DFT results

B3PW91 run on K₂B₂ZrO₆ (R-3m) finished: volume = 13 Å³/atom [experimental value: volume = 12.83 Å³/atom (diffraction)]
HSE06 run on Ta₄ON (I-4m2) finished: density of states within about 0.2 eV of the Fermi level = 0.336 states/eV per atom
r2SCAN run on dibismuth tetroxide (C2/c), -1.6% axial strain in the [100] direction finished: volume = 14 Å³/atom [experimental value: unstrained BiO2 (C2/c): volume = 13.98 Å³/atom (diffraction)]
HSE06 run on η-Sn₄Au (Ccce) (remark: without LO-TO splitting) finished: highest zone-center phonon = 142 cm-1
HISS run on NaKAsH (P3m1) finished: volume = 25 Å³/atom
SevenNet-0 (machine-learned potential) run on ZrTi2NbN4 (P4/mmm) finished: elastic constant C44 = 70.28 GPa, Poisson's ratio (Hill average) = 0.324, longitudinal speed of sound in a polycrystal = 8.251 km/s, transverse speed of sound in a polycrystal = 4.211 km/s, elastic Debye temperature = 636.1 K
LAK run on Sc₂As (P-62m) finished: formation energy = -0.9 eV/atom
r2SCAN run on V2PdSi2 (Immm) finished: volume = 14 Å³/atom